Calculated properties

We ran rMS-RPBEl on a (001)-oriented copper(II) tantalate surface in P$\bar{1}$ (17.8 Å film) (remark: not the ground state) and found that its E$_{vac}$ − E$_{VBM}$ is 5.04 eV.
We ran r2SCAN meta-GGA on the (100) surface of SnGeSi4 in I-4m2 (4.0 Å film, hydrogen-capped) and found that its E$_{vac}$ − E$_{VBM}$ is 4.87 eV.
When the (100) surface of Cu2SnS3 in Cmc21 (11.4 Å film) is calculated with r2SCAN meta-GGA, the E$_{vac}$ − E$_{VBM}$ is 5.01 eV. In the lab, Cu2SnS3 (Cc) shows an ionisation energy of 5.18 eV (powder, photoemission yield spectroscopy).
When a 2D form of Cu$_{2}$MoBr$_{6}$ is calculated with HISS, the E$_{vac}$ − E$_{VBM}$ is 7.22 eV.
When the (010) surface of MgZnSe2 in Pmc21 (21.3 Å film) is calculated with r²SCAN+D3(BJ)+SOC, the E$_{vac}$ − E$_{VBM}$ is 6.05 eV.
We ran HSE06 hybrid DFT on a (010)-oriented BaAu$_{4}$As$_{2}$ surface in C2/m (13.2 Å film) and found that its E$_{vac}$ − E$_{VBM}$ is 4.05 eV.
When a (11$\bar{2}$0)-oriented LiSnBr$_{3}$ surface in R3c (3.6 Å film) is calculated with DFT (PBEsol), the E$_{vac}$ − E$_{VBM}$ is 6.49 eV.
We ran r²SCAN+D3(BJ) on a sheet of In3Ga3SSe5 in Cm (1 layer) (remark: doubtful) and found that its E$_{vac}$ − E$_{VBM}$ is 6.07 eV.
We ran r2SCAN meta-GGA on the (10-10) surface of In6N3PAs2 in P31m (5.8 Å film) and found that its E$_{vac}$ − E$_{VBM}$ is 5.22 eV.
We ran r²SCAN+rVV10 on a 2D form of Cu$_{2}$SnCl$_{6}$ in R3 (4 layers) (remark: doubtful) and found that its E$_{vac}$ − E$_{VBM}$ is 5.83 eV.
We ran DFT (PBEsol) on the (010) surface of Ba2ThCu2S5 in C2/m (4.1 Å film) and found that its E$_{vac}$ − E$_{VBM}$ is 4.09 eV.
We ran r2SCAN meta-GGA on a (11$\bar{2}$0)-oriented Ga$_{3}$NPSb surface in P3m1 (7.5 Å film) and found that its E$_{vac}$ − E$_{VBM}$ is 4.97 eV.
We ran v2-sregTM on the (100) surface of TlSe-type InGaSe2 in I4/mcm (4.0 Å film) and found that its E$_{vac}$ − E$_{VBM}$ is 5.49 eV.
When a (11$\bar{2}$0)-oriented InGa$_{4}$AsSb$_{4}$ surface in R3m (4.3 Å film) is calculated with DFT (PBEsol), the E$_{vac}$ − E$_{VBM}$ is 4.93 eV.
When a (010)-oriented CdSbO$_{2}$Cl surface in P2$_{1}$/m (12.0 Å film) is calculated with HSE06 hybrid DFT, the E$_{vac}$ − E$_{VBM}$ is 6.49 eV.
We ran r²SCAN+D4 on a (001)-oriented strontium orthosilicate surface in Fddd (6.4 Å film) and found that its E$_{vac}$ − E$_{VBM}$ is 6.01 eV.